| formula | space group | system | functional | remark | result | measured |
|---|---|---|---|---|---|---|
| In₂Al₃BiSb₄ | R3m, No. 160 | wavelength: 940, thickness: 800, diameter: 10, bias: 2.8, gap: HSE06, bands: hse06 | a photodiode's simulation (drift-diffusion, with HSE06's gap and carriers and r²SCAN's spectrum) | - | bandwidth (BW) as a photodiode 95.66 GHz; QE at 940 nm 83 %; bandwidth-efficiency product 79.20 GHz; saturation photocurrent density 35317.9 A/cm² | - |
| ZrIr | Cmcm, No. 63 | - | DFT (r2SCAN) | - | calculated energy gap 0.0 eV | - |
| Na₂CuTiO₄ | P1̄, No. 2 | - | r²SCAN+U | without LO-TO splitting | maximum zone-center phonon frequency (no LO-TO splitting) 656 cm^-1 | - |
| Ga3Al5O12 | R3 | - | hybrid DFT (HSE06) | - | formation energy -2.7 eV per atom | - |
| Gd4W4SiO20 | I41/a | - | DFT (r2SCAN) | without LO-TO splitting | maximum zone-center phonon frequency (no LO-TO splitting) 953 cm^-1 | - |
| Bi₂SnS₄ | Pnma, No. 62 | - | DFT (r2SCAN) | - | shear modulus μ 17 GPa; E 40 GPa | - |
| Sc3Rh4Al | P4/mmm | - | DFT (r2SCAN) | - | bulk modulus B 164 GPa | - |
| wurtzite MgTe | - | - | DFT (r2SCAN) | - | net magnetic moment μ 0.0 Bohr magnetons per atom | - |
| Hg₃S₂O₇ | C2, No. 5 | - | r²SCAN+D4 | - | net magnetic moment μ 0.0 Bohr magnetons per atom | - |
| BNH | Cm | - | r²SCAN+rVV10 | - | shear modulus μ 27 GPa; E 68 GPa | - |
| Na₃W₂O₇ | Cmc2₁, No. 36 | wavelength: 633, thickness: 10 | DFT (PBEsol) | - | color coordinate a* -2; colour coordinate b* -14; CIELAB chroma C*ab 14; solar-weighted absorptance of a planar surface 67 %; visible light transmittance of a film 10 nm thick 96 %; photon-energy span of the hyperbolic band 0.73 eV | - |
| Hf₂Fe₃Co | R3̄m, No. 166 | - | DFT (r2SCAN) | - | cell volume per atom 14 Å³ per atom | - |
| CaScTa2O3N3 | R3 | (0001) surface | DFT (r2SCAN) | - | specific surface energy 1.6 J/m² | - |
| LiSc₂HfO₂N₂ | Pmmm, No. 47 | - | DFT (r2SCAN) | - | net magnetic moment μ 0.0 Bohr magnetons per atom | - |
| TiNiSn | F-43m | temperature: 300 | Boltzmann equation in PET-MAD, on a structure that the potential relaxed and DFT didn't | - | mean phonon thermal conductivity κph at 300 K from the Peierls-Boltzmann equation with a learned interatomic potential 16.08 W/mK; phonon thermal conductivity in the direction of highest conductivity at 300 K from Boltzmann transport calculations with an ML potential 16.08 W/mK; lattice thermal conductivity along the least conductive direction at 300 K (BTE, machine-learned potential) 16.08 W/mK; κL anisotropy (max/min) at 300 K from the phonon BTE with an ML potential 1.00; mean phonon thermal conductivity κph at 300 K for isotopically pure material (Boltzmann transport, machine-learned force field) 16.98 W/mK; MLIP-BTE average phonon linewidth normalized by frequency at 300 K 0.60 % | thermal conductivity = 9.3 W/(m K) (300 K) |
| YScO₃ | Ibca, No. 73 | - | Meep, on r²SCAN with the gap of HSE06 | - | flat-lens zone efficiency η under 365 nm illumination 56 % | - |